1. 3R-moly disulfide, isolated sheet, 1 monolayer: r2SCAN IP 6.10 eV; vs experiment: MoS2 (2H monolayer, P63/mmc): ionisation energy = 6.02 eV (monolayer, UPS)
2. HfTiGeSi$_3$, (100)-oriented film, approximately 9 Å thick, indexed in the ordered unit cell, with Pt on the outermost Ge sites: PBE WF 4.16 eV
3. wolfram (Im$\bar{3}$m): r2SCAN density of states within about 0.4 eV of the Fermi energy 0.419 states/eV per atom
4. TiZrCN(110) surface (P4/mmm), 4.5 Å thin film: PBEsol WF 2.87 eV